DFT results

Compound, Symmetry, Case, Method, Remark, Result, expt.
ZrReSi, P-62m, -, DFT-r2SCAN, -, D(E) averaged from about 0.2 eV below to about 0.2 eV above E_F 0.243 states/eV per atom, -
MnTiCl6, -, "sheet, +1.2% biaxial strain in its plane", DFT-PBEsol, -, ⟨d_NN⟩ 2.365 Å; thickness between the outermost atoms 2.722 Å; shortest Ti nearest-neighbour distance 2.349 Å; largest Ti–ligand distance in the first coordination shell 2.349 Å, -
ZrWMo2Si4, Pmm2, -, DFT-r2SCAN, -, density 7.668 g/cm^3; ⟨d_NN⟩ 2.534 Å; lattice constant a 3.177 Å; b lattice parameter 7.444 Å; unit-cell parameter c 5.305 Å; ⟨d⟩ from the W site to its 4 NNs 2.510 Å, -
K3S2O, P3, -, DFT-PBE, -, lattice constant a 8.255 Å; unit-cell parameter c 5.534 Å; density 2.008 g/cm^3; ⟨d_NN⟩ 2.293 Å; shortest K nearest-neighbour distance 2.689 Å; largest K–ligand distance in the first coordination shell 2.781 Å, -
TaNO, C2/m, -0.8% biaxial strain in the (001) plane, PET-OMAD-S (machine-learned potential), -, V/N 13.2 Å³ per atom, unstrained TaNO (C2/m): volume = 13.51 Å³/atom (diffraction)
Ta2O5, Pmm2, +3% (100) biaxial strain, DFT-PBE, doubtful, hole eff. mass (directional harmonic avg.) 2.104 m0, -
Cs2Ge2Br3I3, Pmmm, -, DFT-PBEsol, -, "calculated direct gap E_g,dir 0.505 eV", -
CuTe, -, "sheet, +0.5% biaxial strain in its plane", PBE+D3, -, work function Φ 4.38 eV, -